| Crystal | Space group | Functional | Computed band gap [eV] | experiment |
|---|---|---|---|---|
| MoFeSi2 | P21 | r2SCAN | 0.0 | - |
| CuAlCl4 (cuprous aluminum chloride) | Pbca | HSE06+D3 | 4.6 | CuAlCl4 (P-42c): optical gap 4.3 eV (powder, diffuse reflectance edge) |
| WRu2Os | Ama2 | r2SCAN | 0.0 | - |
| K2Pb2O3 | I213 | HSE06 | 2.3 | - |